formula  space group  method  volume [Å³/atom]  experiment
CuCdAlS3  Cm, monoclinic  r2SCAN  20  -
Lu2Ti6O15  Cmmm, orthorhombic  HSE06  12  -
tetragonal yttrium pyrogermanate  -  HSE06  13  volume = 13.02 Å³/atom (diffraction)
mercury telluride  Pnma, orthorhombic  r2SCAN+rVV10  32  HgTe (F-43m): volume = 33.50 Å³/atom (diffraction)
K3Al2SbTe3  C2, monoclinic  HSE06+D3  33  -
La2Co14B  P42/mnm, tetragonal  r2SCAN  13  -
Na20Ag3CuGe8Se28  P2, monoclinic  HSEsol  25  -
Ti6Ni17Si7  I4mm, tetragonal  r2SCAN  12  -